DFT results

## Nb₂YLaO₈ [P2]
SevenNet-l3i5 (machine-learned potential) results
volume: 13 A^3/atom

## rock-salt ZrN [Fm-3m]
SevenNet-0 (machine-learned potential) results
volume: 12 A^3/atom
experiment: volume = 11.99 Å³/atom (diffraction)

## HgCdS₂ [Pmn2₁]
Stillinger-Weber (force field) results
volume: 25 A^3/atom

## K2Ag8Te3Se3 [Pmm2]
PBEsol results
volume: 24 A^3/atom